Crystal & Symmetry & Case & measured & Method & Result \\
\hline
hafnium zirconium platinum telluride HfZr$_{2}$PtTe$_{8}$ & P3m1 & selenium replacing tellurium (Se$_{Te}$) (site 3 of 8), on 1 of 32 sublattice sites & - & r2SCAN+D3(BJ) & lattice constant a 3.983 Å; lattice constant c 25.54 Å; mean distance from the doped site to its 3 nearest neighbours 2.693 Å; change in volume per atom -0.345 % \\
ordered In$_{0.75}$Ga$_{0.25}$P & I2$_{1}$2$_{1}$2$_{1}$ & - & - & r2SCAN & lattice constant a 5.788 Å; lattice constant b 5.805 Å; lattice constant c 23.12 Å \\
natrochalcite-type NaH$_{3}$Co$_{2}$Mo$_{2}$O$_{10}$ & - & fluorine replacing oxygen (F$_{O}$) (next to 1 Mo), on 1 of 20 sublattice sites & - & HSE06 & lattice constant a 9.376 Å; lattice constant b 6.390 Å; lattice constant c 7.649 Å; mean distance from the doped site to its nearest neighbour 1.964 Å; change in volume per atom 0.896 % \\
intermetallic Mg$_{7}$YZn$_{5}$ & Cm & - & - & r2SCAN & lattice constant a 11.04 Å; lattice constant b 9.528 Å; lattice constant c 5.363 Å \\
Ge$_{2}$Bi$_{2}$Se$_{5}$ & Cm & - & - & r2SCAN & lattice constant a 12.95 Å; lattice constant b 5.792 Å; lattice constant c 9.104 Å; density 6.273 g/cm³; mean distance to the nearest neighbour 2.649 Å; β of the conventional cell 132.0 ° \\
scandium zirconium nitride ScZrN & P3m1 & oxygen replacing nitrogen (O$_{N}$), on 1 of 9 sublattice sites & - & r2SCAN & lattice constant a 3.248 Å; lattice constant c 5.330 Å; mean distance from the doped site to its 6 nearest neighbours 2.269 Å; change in volume per atom -0.403 % \\
GdLa3O & Cmmm & Y substituting for Gd, 1 in 6 & - & PBEsol & lattice constant a 7.190 Å; lattice constant b 7.197 Å; lattice constant c 5.082 Å; mean distance from the doped site to its 12 nearest neighbours 3.600 Å; change in volume per atom 0.117 % \\
BaPtGe3 & I4mm & Fe substituting for Pt, 1 in 5 & - & r2SCAN & lattice constant a 4.562 Å; lattice constant c 10.26 Å; mean distance from the doped site to its 5 nearest neighbours 2.374 Å; change in volume per atom -1.444 % \\
Rb2CdSnCl6 & R-3 & - & - & r2SCAN & lattice constant a 7.639 Å; lattice constant c 18.06 Å; density 3.355 g/cm³; mean distance to the nearest neighbour 2.787 Å; shortest distance between two atoms 2.630 Å \\
PdTe2 & P-3m1 & B substituting for Te, 1 in 18 & - & r2SCAN & lattice constant a 4.030 Å; lattice constant c 5.268 Å; mean distance from the doped site to its 3 nearest neighbours 2.138 Å; change in volume per atom -1.048 % \\
Y$_{2}$VPO$_{8}$ & I$\bar{4}$m2 & nitrogen replacing oxygen (N$_{O}$) (next to 1 P), on 1 of 24 sublattice sites & - & r2SCAN & lattice constant a 7.045 Å; lattice constant c 6.164 Å; mean distance from the doped site to its nearest neighbour 1.635 Å; change in volume per atom 0.581 % \\
MgCd3Se4 & P3m1 & S substituting for Se (site 1 of 4), 1 in 16 & - & r2SCAN & lattice constant a 4.300 Å; lattice constant c 13.99 Å; mean distance from the doped site to its 4 nearest neighbours 2.565 Å; change in volume per atom -0.794 % \\
AgBGeO$_{4}$ & I$\bar{4}$ & beryllium replacing boron (Be$_{B}$), on 1 of 4 sublattice sites & - & r2SCAN & lattice constant a 4.867 Å; lattice constant c 7.066 Å; mean distance from the doped site to its 4 nearest neighbours 1.620 Å; change in volume per atom -0.115 % \\
calcium copper oxide Ca$_{2}$CuO$_{3}$ & Immm & platinum replacing copper (Pt$_{Cu}$), dopant: Pt, 11.1% & - & r2SCAN & lattice constant a 3.253 Å; lattice constant b 3.804 Å; lattice constant c 12.11 Å; mean distance from the doped site to its 4 nearest neighbours 2.006 Å; change in volume per atom 0.799 % \\
Co4InSe8 & I-4m2 & Te substituting for Se (3-fold site), 1 in 16 & - & r2SCAN & lattice constant a 7.260 Å; lattice constant c 10.27 Å; mean distance from the doped site to its 3 nearest neighbours 2.516 Å; change in volume per atom 0.963 % \\
barium thorium copper selenide Ba$_{2}$ThCu$_{2}$Se$_{5}$ & C2/m & - & - & HSE06 & lattice constant a 14.20 Å; lattice constant b 4.296 Å; lattice constant c 9.826 Å; density 6.326 g/cm³; mean distance to the nearest neighbour 2.664 Å; β of the conventional cell 115.7 ° \\
zirconium titanium nitride ZrTi$_{2}$N$_{4}$ & Cmcm & selenium replacing nitrogen (Se$_{N}$) (next to 2 Ti and 2 Zr), on 1 of 24 sublattice sites & - & r2SCAN & lattice constant a 2.985 Å; lattice constant b 9.847 Å; lattice constant c 10.26 Å; mean distance from the doped site to its 4 nearest neighbours 2.458 Å; change in volume per atom 3.766 % \\
Te & P2$_{1}$2$_{1}$2$_{1}$ & substitutional antimony (Sb$_{Te}$) (site 2 of 4), on 1 of 32 sublattice sites & - & r2SCAN & lattice constant a 7.558 Å; lattice constant b 8.554 Å; lattice constant c 9.601 Å; mean distance from the doped site to its 3 nearest neighbours 2.966 Å; change in volume per atom -1.349 % \\
SnPtS$_{2}$Se$_{2}$ & Cm & - & - & HSE06+D3 & lattice constant a 13.31 Å; lattice constant b 3.667 Å; lattice constant c 6.331 Å; density 6.500 g/cm³; mean distance to the nearest neighbour 2.457 Å; β of the conventional cell 117.6 ° \\
beta-CeZnPO & - & nitrogen replacing oxygen (N$_{O}$), on 1 of 8 sublattice sites & - & PBEsol & lattice constant a 3.929 Å; lattice constant c 30.44 Å; mean distance from the doped site to its 4 nearest neighbours 2.303 Å; change in volume per atom -0.132 % \\
MnAl & P4/mmm & - & a = 2.773, c = 3.608 Å (powder, synchrotron X-ray diffraction) & PBEsol & lattice constant a 2.733 Å; lattice constant c 3.410 Å \\
niobium chromium aluminum carbide Nb$_{3}$CrAl$_{2}$C$_{2}$ & P3m1 & - & - & r2SCAN & lattice constant a 3.056 Å; lattice constant c 13.54 Å \\
scandium gallium aluminum nitride Sc$_{2}$GaAlN$_{4}$ & P2/m & - & - & r2SCAN & lattice constant a 5.243 Å; lattice constant b 3.074 Å; lattice constant c 5.329 Å \\
TiTaC2 & P-3m1 & - & - & r2SCAN & lattice constant a 3.120 Å; lattice constant c 15.23 Å; density 9.812 g/cm³; mean distance to the nearest neighbour 2.197 Å; shortest distance between two atoms 2.171 Å \\
scandium iridium oxide ScIrO$_{4}$ & P2$_{1}$/c & - & - & r2SCAN & lattice constant a 7.388 Å; lattice constant b 5.118 Å; lattice constant c 7.171 Å \\
SiO$_{2}$ & Ama2 & hydrogen replacing oxygen (H$_{O}$) (site 1 of 3), on 1 of 32 sublattice sites & - & HSE06 & lattice constant a 8.388 Å; lattice constant b 8.918 Å; lattice constant c 5.032 Å; mean distance from the doped site to its 2 nearest neighbours 1.739 Å; change in volume per atom 1.004 % \\
GeS$_{2}$ & P4$_{2}$/nmc & bismuth replacing sulfur (Bi$_{S}$), on 1 of 16 sublattice sites & - & r2SCAN+D3(BJ) & lattice constant a 3.512 Å; lattice constant c 11.21 Å; mean distance from the doped site to its 2 nearest neighbours 2.682 Å; change in volume per atom 3.863 % \\
YRu6P4 & P-6m2 & - & - & r2SCAN & lattice constant a 6.902 Å; lattice constant c 3.714 Å \\
HgZnSeTe & P1 & Al substituting for Zn (next to 2 Se and 2 Te), 1 in 8 & - & r2SCAN & lattice constant a 4.365 Å; lattice constant b 7.480 Å; lattice constant c 7.561 Å; mean distance from the doped site to its 4 nearest neighbours 2.535 Å; change in volume per atom 1.254 % \\
BaAu3Ga2 & P6/mmm & Pt substituting for Au, 1 in 18 & - & r2SCAN & lattice constant a 6.160 Å; lattice constant c 3.952 Å; mean distance from the doped site to its 4 nearest neighbours 2.566 Å; change in volume per atom -0.759 % \\
wurtzite-stannite Cu2ZnGeS4 & Pmn21 & Ga substituting for Zn, 12.5% Ga & - & r2SCAN & lattice constant a 7.464 Å; lattice constant b 6.477 Å; lattice constant c 6.169 Å; mean distance from the doped site to its 4 nearest neighbours 2.309 Å; change in volume per atom 0.588 % \\
cadmium telluride CdTe & P4$_{2}$/mnm & - & CdTe (F-43m): density = 5.86 g/cm³ (300 K) & PBEsol & lattice constant a 7.911 Å; lattice constant c 4.616 Å; density 5.518 g/cm³; mean distance to the nearest neighbour 2.791 Å; mean distance from Cd to its 4 nearest neighbours 2.819 Å \\